First-principles data

PBEsol gives In₂PAs (P3m1, No. 156) an energy of formation of -0.20 eV per atom.
PBEsol gives Ti₂VC₃ (Immm, No. 71) an energy of formation of -0.79 eV per atom.
PET-OMAD-S (machine-learned potential) gives a (100)-oriented surface of Tl₂ZnGeSe₄ (I4̄2m, No. 121) (4.0 Å thin film) a surface energy of 0.24 J/m².
rev-vdW-DF2+U gives a (111)-oriented surface of GdPt₃ (Pm3̄m, No. 221) (11.8 Å thin film) a work function of 4.53 eV.
PBE+rVV10L gives Si substituting for Al (SiAl) (site 2 of 2) in Ga₆Al₂TeSe₇ (P3m1, No. 156) (16.7% Si doping) (remark: doubtful) a net spin moment of the cell of 0.493 μB and a largest spin moment on one atom of 0.067 μB.
r2SCAN gives a neutral Zr monovacancy (VZr) (3-fold site) in ZrMoN₂ (P6̄, No. 174) (36-site supercell) a density of states within about 0.4 eV of the Fermi level of 0.217 states/eV per atom.
SCAN gives LaPt₅ (P6/mmm, No. 191) (remark: doubtful: it includes the strain energy of another functional's geometry) an energy of formation of -0.90 eV per atom.
PBEsol gives a (101) film of Th2Al (about 11 Å thick, with Y for the outermost Th) a calculated band gap of 0.00 eV.
MACE-MPA-0 (machine-learned potential) predicts that BaSrHfTiO₆ (Cm, No. 8) has a volume of 13.6 Å³ per atom.
rSCAN gives Se substituting for N (SeN) in aluminum nitride (doped at 1 in 18, biaxially strained by +0.75% in the (0001) plane) (remark: doubtful) a net spin moment of the cell of 0.333 μB and a largest spin moment on one atom of 0.009 μB.
LDA predicts that Nb substituting for Hf (NbHf) in HfSnS₃Se (P3m1, No. 156) (1 in every 4 substituted) has a calculated gap between filled and empty levels of 0.000 eV.
RPBE predicts that a (001)-oriented surface of rock-salt yttrium nitride (4.9 Å thin film) has an electron affinity of 2.02 eV.
PBEsol gives TiMoC₂ (R3̄m, No. 166) a density of states within about 0.4 eV of the Fermi level of 0.344 states/eV per atom.
PBE+D3 gives GaAl₂N₃ (Cm, No. 8) a volume of 10.9 Å³ per atom.
r2SCAN predicts that CoNiSi₄ (R3̄m, No. 166) has an energy of formation of -0.43 eV per atom.
LAK gives NbSnS₃Se (P3m1, No. 156) a density of states within about 0.4 eV of the Fermi level of 0.341 states/eV per atom.
PBE gives a (010)-oriented surface of GaAl₂P₃ (Imm2, No. 44) (11.7 Å thin film) an ionization potential of 5.55 eV.
PBE predicts that Sn substituting for P (next to 2 Al and 2 In) in InGaAlP3 (Imm2) (1 in 15) has a lattice constant a of 3.963 Å, a lattice constant b of 4.049 Å, a lattice constant c of 17.31 Å, a mean distance from the doped site to its 4 nearest neighbours of 2.689 Å and a change in volume per atom of 2.529 %.
PBE+D3(BJ) predicts that 6R-tantalum disulfide has a lattice constant a of 3.316 Å, a lattice constant c of 34.89 Å, a density of 7.348 g/cm³, a mean distance to the nearest neighbour of 2.465 Å and a mean spacing of the layers of 5.815 Å. Measurements on TaS2 (R3m) find a = 3.335, c = 35.85 Å (hR6, hexagonal cell). Measurements on TaS2 (trigonal) find a density of 7.16 g/cm³ (powder, x-ray diffraction).
LDA gives CoNiSi₂ (P2₁, No. 4) a density of states within about 0.2 eV of the Fermi level of 0.400 states/eV per atom.
LDA gives WMoTe₄ (P2₁/m, No. 11) (remark: doubtful: it includes the strain energy of another functional's geometry) an energy of formation of -0.14 eV per atom.
PBEsol gives Nb2SC MAX phase (P63/mmc) a density of states within about 0.4 eV of the Fermi level of 0.441 states/eV per atom.
SevenNet-0 (machine-learned potential) predicts that a (001)-oriented surface of niobium (16.5 Å thin film) has a surface energy of 2.63 J/m². Measurements on Nb (Im-3m) find a mean surface energy of 2.1 J/m² (high temperature, printed temperature unit doubtful).
MS2 gives Al substituting for Zn (site 2 of 8) in Zn8S7Se (Pm) (12.5% Al) a calculated widest gap near the Fermi level of 2.010 eV and a calculated gap between filled and empty levels of 0.000 eV.
HSE06 gives a nanosheet of GeAsSe (Pnna, No. 52) (2L) an ionization potential of 6.14 eV.
PBE predicts that the (110) surface of SnPtSe4 (Imma) (8.2 Å film) has a calculated band gap of 0.34 eV.
rev-vdW-DF2 gives Sn₂Ge₆Se₇S (Cm, No. 8) a density of 5.432 g/cm³, a mean distance to the nearest neighbour of 2.582 Å, a lattice constant a of 8.806 Å, a lattice constant b of 7.872 Å, a lattice constant c of 11.93 Å and a β of the conventional cell of 111.5 °.
r2SCAN predicts that a (110)-oriented surface of CdSiBi₂ (I4̄2d, No. 122) (11.5 Å thin film) has a mean distance to the nearest neighbour of 2.723 Å, a distance between the film's outermost nuclei of 10.54 Å and a shortest distance between two atoms of 2.591 Å.
r2SCAN gives the (100) surface of Hf6CN5 (C2/m) (6.8 Å film) a mean distance to the nearest neighbour of 2.199 Å, a distance between the film's outermost nuclei of 4.687 Å and a shortest distance between two atoms of 2.122 Å.
PBE gives rock-salt InN (Fm-3m) (remark: doubtful: it includes the strain energy of another functional's geometry) an energy of formation of 0.33 eV per atom. Experiment gives InN (P63mc) a formation enthalpy of -17 kJ/mol (298 K, Barin thermochemical tables).
PBEsol predicts that a (110)-oriented surface of HfTaNbC₃ (I4mm, No. 107) (4.5 Å thin film) has a work function of 3.31 eV.
PBEsol gives the (010) surface of HfTiN2 (C2/m) (9.3 Å film) a surface energy of 2.90 J/m².